We ran r2SCAN meta-GGA on an ultrathin sheet of Sn3GeS8 (uniaxially strained by +1% along a shortest lattice vector) and found that its electron affinity is 5.50 eV. When ScGa5N6 [P3m1] is calculated with PET-MAD-S 1.6 (machine-learned potential), the shear modulus (Hill average) is 82.44 GPa, the Young's modulus (Hill average) is 214.0 GPa, the elastic constant C11 is 313.8 GPa, the elastic constant C12 is 117.1 GPa, the elastic constant C13 is 97.58 GPa and the elastic constant C33 is 336.4 GPa. We ran DFT (PBEsol) on YYbAl2O6 [No. 164] and found that its lattice constant a is 3.407 Å, its lattice constant c is 11.37 Å, its density is 5.984 g/cm³, its mean distance to the nearest neighbour is 1.926 Å, its shortest distance from Y to its first shell of neighbours is 2.232 Å and its longest distance from Y to its first shell of neighbours is 2.232 Å. When Nb2CoInS2 [No. 6] (-1.5% equibiaxial strain in (001)) is calculated with DFT (PBE), the longest distance from In to its first shell of neighbours is 2.939 Å and the strain normal to the (001) plane is 1.479 %. Experimentally, unstrained BN (cubic, zincblende, F-43m) has a density of 3.48 g/cm³ (theoretical density). Experimentally, unstrained BN (α-BN, graphite type, P-6m2) has a = 2.504, c = 6.674 Å. We ran rev-vdW-DF2 on BN [P-6m2] (+1.6% biaxial strain in the (0001) plane) and found that its lattice constant a is 2.551 Å, its lattice constant c is 6.481 Å, its density is 2.257 g/cm³, its mean distance to the nearest neighbour is 1.473 Å, its shortest distance from N to its first shell of neighbours is 1.473 Å and its longest distance from N to its first shell of neighbours is 1.473 Å. We ran DFT-LDA on Si3V2CN4 [R-3m] and found that its density of states within about 0.2 eV of the Fermi level is 0.407 states/eV per atom. When Sc2In3Al2N7 [R3m] is calculated with r2SCAN meta-GGA, the hole mass (harmonic mean over directions) is 0.608 m_e. We ran DFT (PBE) on Cd4ZnTe5 [No. 44] and found that its lattice constant a is 4.611 Å, its lattice constant b is 23.10 Å, its lattice constant c is 6.533 Å, its density is 5.503 g/cm³ and its mean distance to the nearest neighbour is 2.790 Å. When Hg2AsCl [No. 160] is calculated with SevenNet-0 (machine-learned potential), the lowest optical phonon at the zone centre (negative if imaginary) is 13.85 cm⁻¹. When Mg2CdZnO4 [No. 6] (-1% equibiaxial strain in (001)) is calculated with DFT (PBEsol), the energy relative to the unstrained cell is 1.319 meV/atom and the mean in-plane stress, positive in tension is -1.500 GPa. When CdHg4S4Te [No. 160] is calculated with MACE-MPA-0 (machine-learned potential), the elastic constant C44 is 12.03 GPa. As measured, ScNbO4 (monoclinic wolframite-type, P2/c) has a band gap of 4.8 eV (powder, UV-vis diffuse reflectance). We ran rev-vdW-DF2 on ScNbO4 [No. 115] and found that its calculated band gap is 1.74 eV. We ran DFT-LDA on Ge2Y2Te5 [No. 164] and found that its volume is 29.3 Å³ per atom. When Ti3Ag5 [P4/mmm] is calculated with PET-OMat-S (machine-learned potential), the elastic constant C11 is 107.4 GPa, the elastic constant C12 is 121.5 GPa, the elastic constant C13 is 91.97 GPa, the elastic constant C33 is 152.7 GPa and the elastic constant C44 is 60.09 GPa. When Fe3Rh [No. 225] (in the Fe3Al lattice) is calculated with MACE-MPA-0 (machine-learned potential), the lowest optical phonon at the zone centre (negative if imaginary) is 210.4 cm⁻¹. We ran Stillinger-Weber (force field) on Cd3SSeTe [No. 8] (57% unlike-species pairs, Cm ordering) and found that its volume is 28.6 Å³ per atom. We ran rev-vdW-DF2 on Ge4STe3 [No. 6] (uniaxially strained by +1% along [001]) (remark: doubtful: the gap is so narrow that the bands may be inverted) and found that its hole mass (harmonic mean over directions) is 0.111 m_e. In the lab, Bi2O2Se (I4/mmm) shows a = 3.88, c = 12.16 Å (tetragonal layered). When Bi2O2Se [No. 139] is calculated with DFT (PBEsol), the lattice constant a is 3.874 Å, the lattice constant c is 12.15 Å, the density is 9.635 g/cm³ and the mean distance to the nearest neighbour is 2.504 Å. We ran SevenNet-0 (machine-learned potential) on MnBiS2Cl [C2/m] (+1% biaxial strain in the (001) plane) and found that its energy relative to the unstrained cell is 0.985 meV/atom and its mean in-plane stress, positive in tension is 0.670 GPa. We ran DFT (PBE) on InAlSb2 [No. 156] and found that its volume is 33.2 Å³ per atom. We ran HSE06@PBE on MgSiSb2O8 [No. 38] and found that its calculated smallest direct gap is 2.993 eV. When GaPb [No. 194] is calculated with WC, the density of states within about 0.2 eV of the Fermi level is 0.400 states/eV per atom and the mean Fermi velocity is 10.16 10⁵ m/s. We ran SevenNet-0+D3(BJ) (machine-learned potential) on ScTaO4 [P21] and found that its shear modulus (Hill average) is 88.72 GPa, its Young's modulus (Hill average) is 228.5 GPa, its Poisson's ratio (Hill average) is 0.288, its longitudinal speed of sound in a polycrystal is 6.367 km/s, its transverse speed of sound in a polycrystal is 3.476 km/s and its elastic Debye temperature is 520.1 K. We ran rVV10 on Bi5PSe3Te3 [No. 156] and found that its formation energy is -0.23 eV per atom. We ran PET-OMat-S (machine-learned potential) on MgSc7 [No. 187] (+1.2% equibiaxial strain in (0001)) and found that its volume is 24.9 Å³ per atom. We ran WC on CdBe2N2 [No. 164] (in the MgBe2N2 lattice) and found that its hole mass (harmonic mean over directions) is 0.565 m_e. We ran r2SCAN meta-GGA on YGaN2 [No. 156] (-1.2% equibiaxial strain in (0001)) and found that its calculated band gap is 1.38 eV. In the lab, unstrained PbS0.5Se0.5 (alloy, Fm-3m) shows a band gap of 0.33 eV (300 K). We ran HSE06 hybrid DFT on Pb2SSe [P2/m] (+2% biaxial strain in the (010) plane) and found that its calculated smallest direct gap is 0.776 eV. When Fe3Ga (Pm-3m) is measured, the volume is 12.67 Å³/atom (diffraction). We ran r2SCAN meta-GGA on L12 Fe3Ga [Pm-3m] (no spin) and found that its volume is 11.1 Å³ per atom. We ran MACE-MPA-0 (machine-learned potential) on Hf3TiGe4 [Cmmm] and found that its bulk modulus is 100 GPa. We ran MACE-MPA-0 (machine-learned potential) on HfW2Mo3C6 [P3m1] and found that its lowest optical phonon at the zone centre (negative if imaginary) is 51.46 cm⁻¹. When SbGa2P2As [No. 44] (-1% equibiaxial strain in (100)) is calculated with PET-OMAD-S (machine-learned potential), the energy relative to the unstrained cell is 1.825 meV/atom and the mean in-plane stress, positive in tension is -1.312 GPa.